First-principles data

Calculations on Hg2CdZnTe4 (No. 82) with HSE06 yield a calculated minimum direct band gap of 0.817 eV.
Calculations on RbNaZn2P2 (P-3m1) with r2SCAN yield a calculated minimum direct band gap of 1.332 eV.
With M06-SX, we obtain for monoclinic Cu2GeS3 (Cc) (+1.5% biaxial strain in the (010) plane, other dimensions held) a calculated minimum direct band gap of 1.419 eV. In experiments on unstrained Cu2GeS3 (Cc), the band gap is 1.59 eV (exciton photoluminescence).
With GW (G0W0 from PBEsol), we obtain for ScBi3Se6 (No. 160) a calculated minimum direct band gap of 1.024 eV.